Compound	Space group	Functional	Average volume per atom [Å³ per atom]	expt.
Cs<sub>2</sub>MgNp<sub>2</sub>Se<sub>6</sub>	C2/m, #12	r2SCAN+rVV10	33.8	-
Au<sub>2</sub>Ga	Cmc2<sub>1</sub>, #36	r²SCAN	17.2	volume = 16.81 Å³/atom (diffraction)
K<sub>2</sub>PuBr<sub>4</sub>Cl<sub>2</sub>	C2/m, #12	r2SCAN+U	34.1	-
Ti<sub>6</sub>MnRh<sub>5</sub>	Cmmm, #65	r²SCAN	14.4	-
Ni5Zn3	Cmmm	r²SCAN	11.3	-
ScFeAl5	P4/mmm	r²SCAN	16.3	-
CsBiBeTe<sub>3</sub>	P2<sub>1</sub>/m, #11	r2SCAN+rVV10	36.9	-
Y<sub>2</sub>Pd<sub>3</sub>Al<sub>5</sub>	Cmc2<sub>1</sub>, #36	r²SCAN	18.1	-